WC gives neodymium oxychloride (space group Cmme) a net magnetization of 0.0 μB per atom.
PBE+D3 gives ZnAl (space group R-3m) ((0001)-plane biaxial strain: +2%) (remark: doubtful) a strain-induced change in total energy of 5.487 meV atom⁻¹.
MACE-MPA-0 (machine-learned potential) predicts that PbInO3 (space group Pm-3m) has an atomic volume of 15 Å³ per atom.
HSE03 predicts that TlGa2P3 (space group I-4m2) (on the lattice of TlIn2P3) has a calculated electronic band gap of 0.0 eV.
HSE06@PBE predicts that Cs2Pb2Cl3Br3 (space group Pmmm) (+2.4% axial strain in the [010] direction) has a calculated electronic band gap of 2.1 eV. When unstrained CsPbBr1.5Cl1.5 (alloy, Pnma) is measured, the band gap is 2.6 eV (diffuse reflectance).
DFT (PBE) gives wurtzite SiGe (space group P63mc) an atomic volume of 22 Å³ per atom.
PET-OMat-S (machine-learned potential) gives In7GaAsSb7 (space group R3m) a VRH shear modulus G of 17.11 GPa, an isotropic Young's modulus in the Voigt–Reuss–Hill (VRH) scheme of 44.74 GPa, a second-order elastic constant C11 of 65.85 GPa, a second-order elastic constant C12 of 28.52 GPa, a second-order elastic constant C13 of 21.28 GPa and a second-order elastic constant C33 of 75.45 GPa.
PBE+U predicts that RbPCrO4 (space group Pna2_1) has a formation energy from the elements of -2.5 eV per atom.
DFT (PBE) gives rhombohedral antimony a second-order elastic constant C44 of 28.62 GPa. Experiment gives it a C44 of 39.5 GPa (α-As type).
LAK predicts that FeCoPdCu (space group Pmmm) (+3% biaxial strain in (001), no Poisson relaxation) has a net magnetization of 1.4 μB per atom.
DFT (PBEsol) predicts that PbAl2HfO6 (space group P4/mmm) (under an applied pressure of 6 GPa) has a volume strain εV of -2.666 %.
PBE+D3(BJ) predicts that GeSSe (space group P3m1) has a density of 4.887 g/cm3, an average distance from each atom to its closest neighbor of 2.481 angstrom, a lattice parameter a of 3.513 angstrom, a lattice parameter c of 5.840 angstrom and a ⟨dNN⟩ (Ge site, 6-fold coordination) of 2.494 angstrom. Measurements on GeSSe (β) find a density of 3.6 g/cm³ (phase obtained by shock compression).
PET-OMat-S (machine-learned potential) gives Ge5Si3 (space group P3m1) (-1.2% axial strain in the [0001] direction) a minimum optical phonon frequency ω_min at the Γ point (imaginary modes negative) of 53.43 cm-1.
MACE-MPA-0 (machine-learned potential) predicts that Co7GeSi (space group P3m1) has a minimum optical phonon frequency ω_min at the Γ point (imaginary modes negative) of 92.57 cm-1.
MACE-MPA-0 (machine-learned potential) gives Li2NiFeO4 (space group I-4m2) a second-order elastic constant C44 of 97.70 GPa, a ν_VRH of 0.235, a vL (polycrystal) of 7.032 km/s, a transverse sound velocity vt of the polycrystalline aggregate of 4.140 km/s and a Debye temperature from elastic constants of 651.7 K.
DFT-LDA predicts that YSc2In3N6 (space group P4mm) (P4mm site ordering, fraction of unlike pairs = 40%) has a calculated electronic band gap of 0.4 eV.
PET-OMAD-S (machine-learned potential) predicts that In2Ga3BN6 (space group P3m1) (remark: without LO-TO splitting) has a maximum zone-center phonon frequency (no LO-TO splitting) of 1099 cm-1.
DFT (PBE) predicts that alpha-quartz silica (space group P3_221) (+3% axial strain in the [0001] direction) has a calculated electronic band gap of 5.6 eV. In the lab, unstrained SiO2 (quartz, P3121) shows a band gap of 9.0 eV (approximate).
DFT (PBE) gives InSc2AlO6 (space group R3) (+1.5% biaxial strain in (0001), no Poisson relaxation) a me* of 0.48 m_0.
r2SCAN meta-GGA predicts that RhCoAl2 (space group Fm-3m) has an atomic volume of 12 Å³ per atom.
r2SCAN meta-GGA gives LiMnAs (space group P4/nmm) a maximum atom-resolved spin moment of 3.877 Bohr magnetons. Experiment gives LiMnAs (P4/nmm) an ordered moment of 3.72 μB (for Mn, at 1.6 K, by neutron diffraction, on a powder).
DFT (PBEsol) gives Rb3CrBr6 (space group I4/mmm) (at 8 GPa) a maximum atom-resolved spin moment of 2.608 Bohr magnetons.
DFT-LDA gives Bi6Te5Se (space group P3m1) ((0001)-plane biaxial strain: -2%) (remark: doubtful: it includes the strain energy of another functional's geometry) a strain-induced change in total energy of 3.147 meV atom⁻¹.
DFT-LDA gives Au2Ge (space group P6_3/mmc) an average DOS within approximately ±0.2 eV of the Fermi level of 0.275 states/eV per atom.
DFT (PBEsol) gives NiSbS4 (space group P2/m) a formation energy from the elements of -0.2 eV per atom.
PET-OMat-S (machine-learned potential) gives CuMnO2 (space group P-1) (-1.2% biaxial strain in the (100) plane) an atomic volume of 12 Å³ per atom. In the lab, unstrained CuMnO2 (C2/m) shows a volume of 11.38 Å³/atom (diffraction).
DFT-LDA gives NiMoP2 (space group P6_3/mmc) (+2.4% axial strain in the [0001] direction) an average DOS within approximately ±0.2 eV of the Fermi level of 0.287 states/eV per atom, a strain-induced change in total energy of 6.151 meV atom⁻¹ and a uniaxial stress (+ tensile, − compressive) of 6.205 GPa.
DFT-LDA gives antimony trisulfide (space group R-3m) (remark: without LO-TO splitting) a maximum zone-center phonon frequency (no LO-TO splitting) of 294 cm-1.
HSE06+D3(BJ) gives Sn3S4Se2 (space group C2/m) (C2/m site ordering, fraction of unlike pairs = 39%) (remark: doubtful: the k-points may have missed a band edge, or a crossing of bands) a calculated direct gap Eg,dir of 1.780 eV.
DFT (PBEsol) predicts that LiCdP (space group F-43m) (lattice fixed to that of LiZnP) has a hole effective mass (harmonic mean over directions) of 0.203 m_0.
PET-OMAD-S (machine-learned potential) predicts that In6Al2P7As (space group P3m1) has a VRH shear modulus G of 31.74 GPa, an isotropic Young's modulus in the Voigt–Reuss–Hill (VRH) scheme of 82.06 GPa, a second-order elastic constant C11 of 109.9 GPa, a second-order elastic constant C12 of 47.01 GPa, a second-order elastic constant C13 of 38.07 GPa and a second-order elastic constant C33 of 127.7 GPa.
r2SCAN meta-GGA predicts that cadmium metasilicate (space group R32) has a formation energy from the elements of -2.0 eV per atom. As measured, CdSiO3 (phase not stated) has a formation enthalpy of -1189 kJ/mol, or -2.465 eV/atom (298 K).